Simulation summary

HSE run on orthorhombic magnesium silicon nitride [Pna2_1], B substitutional on Si (B_Si), 1-in-8 replacement finished: calculated largest energy gap near the Fermi level = 4.407 eV, calculated occupied-unoccupied gap = 0.608 eV, net spin magnetization integrated over the cell = 1 μB, largest local spin magnetic moment μ_spin = 0.376 μB; vs measured: undoped MgSiN2 (wurtzite-type superstructure, orthorhombic, Pna21): band gap = 5.6 eV (powder, X-ray absorption and emission spectroscopy)
GGA-PBEsol run on Ta3GeSi5(001) surface [C2], thickness t = 19.8 Å finished: DOS near EF (about ±0.2 eV) = 0.548 states/eV per atom